Formula	Symmetry	System	Method	Remark	Result	lab value
wolframite-type MgWO4	P2/c	-	MACE-MPA-0+D3(BJ) (machine-learned potential)	-	V/N 11.3 Å³/atom	volume = 10.98 Å³/atom (diffraction)
ordered LiTa0.5Nb0.5O3	R-3	+2.4% [0001] uniaxial strain	HSE06@PBE	doubtful: the k-points may have missed a band edge, or a crossing of bands	calculated bandgap 4.84 eV	-
Hf3GeO8	Pm-3m	-	LDA	-	calculated bandgap 0.00 eV	-
TaTiN	P4/nmm	+0.5% biaxial strain in the (100) plane	r2SCAN	-	average DOS within approximately ±0.2 eV of the Fermi level 0.785 states/eV per atom; strain energy Es 0.732 meV atom⁻¹; average in-plane stress (tensile positive) 1.784 GPa	-
SiMoN2	P4/mmm	-	PBEsol	-	bulk elastic modulus 264 GPa	-
rhenium tetraboride	Immm	+2.25% biaxial strain parallel to (010)	MACE-MPA-0 (machine-learned potential)	-	strain energy Es 16.10 meV atom⁻¹; average in-plane stress (tensile positive) 13.40 GPa	-
vanadium dioxide(B)	-	-	PBE	-	unit cell dimension a 12.00 Å; lattice constant b 3.712 Å; cell parameter along the c axis 6.437 Å; calculated density 4.018 g cm⁻³; average distance from each atom to its closest neighbor 1.811 Å; β (conventional cell) 107.0 degrees	a = 12.093, b = 3.702, c = 6.433 Å (on the paper's own axes), density = 4.05 g/cm³ (VO2(B))
RuCo2	P-3m1	-	PW91	not the ground state	total magnetic moment per atom 0.86 μ_B/atom	-
SnGeSi4N8	Pm	-	rVV10	-	average electron effective mass 0.41 m_e	-
α-LiSiNO	-	-	r2SCAN+D3(BJ)-ATM	-	hole effective mass mh* harmonically averaged over directions 2.103 m_e	-
ordered Cd0.5Hg0.5Se	P-4m2	-3% biaxial strain parallel to (001)	PBE	-	unit cell dimension a 4.283 Å; cell parameter along the c axis 6.483 Å; calculated density 6.577 g cm⁻³; average distance from each atom to its closest neighbor 2.680 Å; minimum first-shell distance around Se 2.673 Å; largest Se–ligand distance in the first coordination shell 2.698 Å	-
ZrSi	Cmmm	-	PBE	-	average DOS within approximately ±0.2 eV of the Fermi level 0.449 states/eV per atom; mean Fermi speed 4.920 10⁵ m/s	-
portlandite CaH2O2	-	-0.75% biaxial strain parallel to (0001)	PET-OMat-S+D3(BJ) (machine-learned potential)	-	V/N 10.5 Å³/atom	unstrained CaH2O2 (P-3m1): volume = 10.96 Å³/atom (diffraction)
aluminum phosphide	P6_3/mmc	external pressure of 2 GPa	PBE	-	calculated bandgap 0.00 eV	AlP (phase not stated) at ambient pressure: band gap = 2.5 eV (at 0 or 4 K)
AuIn3	P6_3/mmc	-	PBEsol	-	average DOS within approximately ±0.2 eV of the Fermi level 0.386 states/eV per atom; ΔE relative to C2/m 58.87 meV atom⁻¹	-
PbZnTe2	P6_3mc	-	rVV10	without LO-TO splitting	highest-frequency Γ mode without LO–TO splitting 177 cm^-1	-
ZnO	-	sheet	rVV10	-	calculated bandgap 0.86 eV	-
ordered CdS0.75Se0.25	P3m1	-	PBE+D2	-	calculated bandgap 0.82 eV	-
MgLu2O4	I4/mmm	-	SevenNet-0 (machine-learned potential)	without LO-TO splitting	highest-frequency Γ mode without LO–TO splitting 870 cm^-1	-
ordered Hf0.5Ti0.5O2	Cmmm	-	PBE	-	calculated density 6.881 g cm⁻³; average distance from each atom to its closest neighbor 2.002 Å; unit cell dimension a 6.682 Å; lattice constant b 6.737 Å; cell parameter along the c axis 3.113 Å; mean distance between the hafnium site and the 6 closest atoms 2.081 Å	Hf0.5Ti0.5O2 (Pbcn): density = 7.21 g/cm³
ordered In0.25Ga0.75As	Cm	+0.8% biaxial strain parallel to (100)	rSCAN	-	V/N 24.5 Å³/atom	-
Ta5HfN6	P-62m	-	optB88-vdW	-	average DOS within approximately ±0.4 eV of the Fermi level 0.137 states/eV per atom	-
copper cobalt tin selenide	C2	-	r2SCAN	-	total magnetic moment per atom 0.00 μ_B/atom	-
LiLaW2O8	I-4	-1% biaxial strain in the (001) plane	PET-OMAD-S (machine-learned potential)	-	V/N 13.3 Å³/atom	-